{"formula": "hcp Sc", "sg": "P6₃/mmc", "xc": "BEEF-vdW", "aggregate shear-wave velocity VS [km s⁻¹]": 3.251, "Debye temperature from elastic wave velocities [K]": 370.5, "measured": "transverse speed of sound = 3.07 km/s (polycrystal, transducer transit time), Debye temperature = 360 K (compiled low-temperature limit)"}
{"formula": "Pd4Co5", "sg": "I4/mmm", "case": "no spin", "xc": "PBEsol", "D(E) averaged from about 0.2 eV below to about 0.2 eV above EF [states/eV per atom]": 2.781}